Computed values

| compound | symmetry | case | theory | remark | result | observed |
|---|---|---|---|---|---|---|
| cubic La1 Li2 Pb1 | Fm3̄m, no. 225 | - | PBE | - | D_calc 6.594 g/cm³; mean NN distance 3.088 Å; a 7.131 Å; ⟨d⟩ from the La site to its 8 NNs 3.088 Å | - |
| orthorhombic Hf1 O8 Zr3 | Pmmm, no. 47 | - | PBE | - | a 3.606 Å; lattice constant b 5.100 Å; unit-cell edge length c 7.213 Å; D_calc 7.261 g/cm³; mean NN distance 2.207 Å | - |
| tetragonal Ba1 Bi2 Pd2 | P4/mmm, no. 123 | - | PBEsol | - | N(E) within ~0.2 eV of EF 0.483 states/eV per atom | - |
| cubic SrRuO₃ | - | - | PBE | doubtful | N(E) within ~0.2 eV of EF 0.505 states/eV per atom | - |
| tetragonal Te8 V1 Zr1 | P422, no. 89 | +1% [110] uniaxial strain, lateral dimensions fixed | PBEsol | - | N(E) within ~0.2 eV of EF 0.388 states/eV per atom; spin polarisation near the Fermi level 17.93 %; largest atomic spin magnetic moment 0.618 Bohr magnetons; strain energy 0.739 meV/atom; tension-positive uniaxial stress 0.789 GPa | - |
| Bi1 Sb1 Se4 Sn1 | - | 2D form | PBE | - | a 4.166 Å; mean NN distance 2.914 Å; thickness d from the bottommost to the topmost atom 10.51 Å | - |
| Al2TeSe | - | sheet, +2% biaxial strain in its plane | PBE | doubtful | electron affinity 3.71 eV | - |
| hexagonal Al4 P1 S3 Sb1 | P6̄m2, no. 187 | - | PBE | - | a 7.668 Å; unit-cell edge length c 3.732 Å; D_calc 3.119 g/cm³; mean NN distance 2.457 Å; shortest bond length from P to its first coordination sphere 2.359 Å; longest center-to-vertex distance in the P coordination polyhedron 2.359 Å | - |
| cubic C1 In1 Y3 | Pm3̄m, no. 221 | biaxial ε∥ = +1.2%, (110) plane | r²SCAN | - | D_calc 5.388 g/cm³; mean NN distance 2.671 Å; shortest bond length from In to its first coordination sphere 3.461 Å; longest center-to-vertex distance in the In coordination polyhedron 3.520 Å; out-of-plane strain normal to (110) -0.484 % | - |
| Mo1 S4 W1 | - | 2D form, biaxially strained in plane by +0.75% | LDA | - | frequency of the lowest Γ-point optical mode (negative values denote imaginary frequencies) 143.6 1/cm | - |
| LiCl | P63mc | - | PBEsol | - | frequency of the lowest Γ-point optical mode (negative values denote imaginary frequencies) 71.17 1/cm | - |
| rhombohedral O4 Ti1 Zr1 | R3̄m, no. 166 | at a pressure of 9 GPa | PBEsol | - | V/N 9.6 A^3/atom | - |
| rhombohedral Ga1 Lu1 O3 | R3c, no. 161 | - | MACE-MPA-0+D3(BJ) (machine-learned potential) | - | ΔEf -2.97 eV/atom | - |
| trigonal Ge₂Sb₂Te₅ | - | +1% uniaxial strain parallel to [11̄00] | rev-vdW-DF2 | - | V/N 30.3 A^3/atom | - |
| Mn2SeTe | P3m1 | on the lattice of Zn2SeTe | PBE | - | magnetic moment 2.43 μB per atom | - |
| In3PSb2 | I-4m2 | +1% biaxial strain in the (001) plane | PBE+D3(BJ) | - | V/N 32.3 A^3/atom | - |
| MnCoGeSi | P21 | - | MACE-MPA-0 (machine-learned potential) | - | bulk elastic modulus 152 GPa | - |
| tetragonal Al2 Mg1 O6 Zr1 | P4/mmm, no. 123 | - | GW (G₀W₀@PBE) | - | calculated energy gap 3.34 eV | - |
| rock-salt TiN | Fm3̄m, no. 225 | +1.5% uniaxial strain parallel to [001] | PET-OMat-S (machine-learned potential) | - | strain energy 2.844 meV/atom; tension-positive uniaxial stress 6.194 GPa | - |
| tetragonal Ca1 P1 S1 Y1 | P4/mmm, no. 123 | - | PBEsol | - | N(E) within ~0.2 eV of EF 0.035 states/eV per atom | - |
| InY2AlN4 | P3m1 | P3m1 order with 20% unlike pairs | MACE-MPA-0 (machine-learned potential) | - | ΔEf -0.96 eV/atom | - |
| NiAl3 | R-3m | - | PBE | - | calculated energy gap 0.00 eV | NiAl3 (Pnma): band gap 0 eV (metallic, no gap) |
| α-CaF₂ | - | - | PBEsol | - | V/N 13.3 A^3/atom | volume 13.58 Å³/atom (diffraction) |
| trigonal S1 Se1 W1 | P3̄m1, no. 164 | biaxial ε∥ = -1%, (0001) plane | GFN1-xTB (tight binding) | - | V/N 17.6 A^3/atom | - |